Measurements on VNi3 (I4/mmm) find a volume of 11.14 Å³/atom (diffraction). D022 VNi3 (I4/mmm) was studied in r2SCAN-L, where its volume equals 11 A^3/atom. When AgInTe2 (I-42d) is measured, the volume is 33.02 Å³/atom (diffraction). Within revPBE, AgInTe2 (I-42d) is found to have a volume of 36 A^3/atom. Within r2SCAN, cubic Laves phase LuAl2 (Fd-3m) is found to have a volume of 19 A^3/atom. In experiments on VO (Fm-3m), the volume is 8.74 Å³/atom (diffraction). Within MS2, cubic VO is found to have a volume of 10 A^3/atom.